Compound, Symmetry, System, Method, Result, measured
(11-20)-oriented NbAlMo surface, P3m1, 11.3 Å film, DFT (PBEsol), average nearest-neighbor distance 2.651 angstrom; distance between the top and bottom atomic planes of the slab 9.035 angstrom; minimum atomic pair distance r_min 2.568 angstrom, -
(11-20)-oriented PdGa2Al2Ge surface, R3m, 8.6 Å film, DFT (PBEsol), work function φ 4.5 eV, -
BiSbS3, Pnma, "sheet, 1 layer", RPBE+D3, calculated E_g^dir 1.638 eV, -
GaBNSb, P3m1, "(11-20) surface, 5.2 Å film", DFT (PBEsol), average nearest-neighbor distance 1.766 angstrom; distance between the top and bottom atomic planes of the slab 4.237 angstrom; minimum atomic pair distance r_min 1.390 angstrom, -
(11-20)-oriented hexagonal CdSe surface, -, 6.5 Å film, DFT (PBEsol), IP 5.8 eV, CdSe (P63mc): ionisation energy 6.62 eV (photoemission)
B2 MgAg, Pm-3m, -, r2SCAN meta-GGA, D(E) averaged from about 0.2 eV below to about 0.2 eV above E_F 0.266 states/eV per atom; mean carrier speed at the Fermi energy 13.29 10⁵ m/s, -
(100)-oriented CeAsS surface, P4/nmm, 3.9 Å film, DFT (PBEsol), D(E) averaged from about 0.2 eV below to about 0.2 eV above E_F 1.939 states/eV per atom; spin polarisation in the vicinity of the Fermi level 93.87 %; largest on-site spin moment 0.677 μB, -
SnSi2Ge3, I-4m2, -, DFT (PBEsol), second-order elastic constant C33 117.0 GPa; second-order elastic constant C44 55.22 GPa, -